First-principles data

compound; space group; system; theory; remark; theoretical smallest valence-to-conduction band gap at the same k-point [eV]; lab value
trigonal Ge2As2Te5; P-3m1, no. 164; +1% biaxial strain parallel to (0001); HSE06@PBE; doubtful: the step to a band edge, which was taken from another method's bands, may not hold here; 0.570; -
BaSrTi2O6; P4/mmm; +1% uniaxial strain along [001], other dimensions held; PBE0; -; 4.199; BaSrTi2O6 (alloy, Pm-3m): smallest direct gap = 3.96 eV (film, optical transmittance)
moly disulfide; -; atomically thin sheet, -1.2% equibiaxial in-plane strain; LDA; -; 1.959; -
CuAu-ordered Ga2AsP; -; +1% biaxial strain parallel to (001); rSCAN; -; 1.380; GaP0.5As0.5 (alloy, F-43m): smallest direct gap = 2.04 eV (polycrystal, 1e+17 carriers per cm³, 300 K, electroreflectance)